{"formula": "ordered Mg0.5Zn0.5O", "sg": "No. 115", "case": "+0.8% equibiaxial strain in (100)", "measured": "Mg0.5Zn0.5O (alloy, P63mc): band gap 4.5 eV (film)", "xc": "GGA-PBE", "calculated minimum vertical band gap [eV]": 1.831}
{"formula": "gamma-cuprous bromide", "sg": "No. 216", "case": "P = 1 GPa", "measured": "CuBr (F-43m) at ambient pressure: band gap 3.0 eV", "xc": "GW (G₀W₀@PBE)", "calculated minimum vertical band gap [eV]": 1.340}
{"formula": "InAl2BN4", "sg": "P-42m", "case": "-2% uniaxial strain along [001]", "xc": "GLLB-SC", "calculated minimum vertical band gap [eV]": 3.328}
{"formula": "ZB indium(III) phosphide", "measured": "band gap 1.35 eV (cubic (-43m))", "xc": "PBE0@PBE", "calculated minimum vertical band gap [eV]": 1.985}
{"formula": "3R-tungsten(IV) selenide", "measured": "WSe2 (2H, P63/mmc): smallest direct gap 1.71 eV (77 K, A exciton transition energy, exciton binding not added)", "xc": "HSE06@PBE", "calculated minimum vertical band gap [eV]": 2.107}
{"formula": "lithium carbodiimide", "sg": "No. 139", "case": "uniaxially strained by +2% along [001], zero transverse strain", "xc": "HSE06@PBE", "calculated minimum vertical band gap [eV]": 4.843}
{"formula": "InBN2", "sg": "No. 115", "case": "(001) in-plane biaxial strain of +1%, no out-of-plane cell relaxation", "xc": "MS2", "calculated minimum vertical band gap [eV]": 0.939}
{"formula": "vacancy-ordered double perovskite rubidium hexachlorostannate(IV)", "sg": "No. 225", "measured": "optical gap 4.42 eV (powder, diffuse reflectance)", "xc": "HSE06@PBE", "calculated minimum vertical band gap [eV]": 3.872}
{"formula": "RbTlO2", "sg": "No. 166", "xc": "GGA-PBEsol", "calculated minimum vertical band gap [eV]": 1.073}
{"formula": "calcium difluoride", "sg": "No. 225", "measured": "smallest direct gap 12.1 eV (far-UV reflectance)", "xc": "HSE06@PBE", "calculated minimum vertical band gap [eV]": 9.701}
{"formula": "perovskite potassium magnesium trifluoride", "xc": "r²SCAN", "calculated minimum vertical band gap [eV]": 8.659}
{"formula": "CaCd2P2", "sg": "No. 164", "case": "+2.4% equibiaxial strain in (0001)", "measured": "unstrained CaCd2P2 (P-3m1): band gap 1.58 eV (powder, photoluminescence)", "xc": "PBE0@PBE", "calculated minimum vertical band gap [eV]": 1.922}